Comparing methods with experiment: lattice constant c

### Ba2SnO4 (I4/mmm)
| source | value | notes |
|---|---|---|
| measured | 13.295 Å | K2MgF4 type |
| measured | 13.29 Å | powder X-ray diffraction |
| measured | 13.283 Å | powder |
| measured | 13.27 Å | - |
| GGA-PBE | 13.44 Å | calculated |

### RbAgO (I4/mmm)
| source | value | notes |
|---|---|---|
| measured | 5.67 Å | - |
| r²SCAN | 5.802 Å | calculated |
| GGA-PBE | 5.906 Å | calculated |
| GGA-PBEsol | 5.777 Å | calculated |

### CdHgC4N4S4 (I-4)
| source | value | notes |
|---|---|---|
| measured | 4.25 Å | single crystal, X-ray diffraction |
| measured | 4.21 Å | - |
| r²SCAN | 4.24 Å | calculated |

### MAX-phase V2GaC
| source | value | notes |
|---|---|---|
| measured | 12.875 Å | 295 K, powder XRD |
| r²SCAN | 12.79 Å | calculated |

### In3Te4 (R-3m)
| source | value | notes |
|---|---|---|
| measured | 40.9 Å | hR7 |
| PBE+D3(BJ) | 39.9 Å | calculated |
| r2SCAN+D3(BJ) | 40.87 Å | calculated |
| r2SCAN+rVV10 | 40.83 Å | calculated |
| rVV10 | 40.59 Å | calculated |

### MgHoSn (I4/mmm)
| source | value | notes |
|---|---|---|
| measured | 15.784 Å | powder X-ray diffraction |
| GGA-PBEsol | 15.92 Å | calculated |

### LaNiBN (P4/nmm)
| source | value | notes |
|---|---|---|
| measured | 7.64 Å | - |
| r²SCAN | 7.362 Å | calculated |
| GGA-PBEsol | 7.369 Å | calculated |
| LDA | 7.231 Å | calculated |
| GGA-PBE | 7.471 Å | calculated |

### K3NaS2O8 (P-3m1)
| source | value | notes |
|---|---|---|
| measured | 7.33 Å | aphthitalite |
| measured | 7.29 Å | glaserite |
| measured | 7.309 Å | glaserite |
| measured | 7.3 Å | aphthitalite |
| r²SCAN | 7.289 Å | calculated |
| GGA-PBEsol | 7.293 Å | calculated |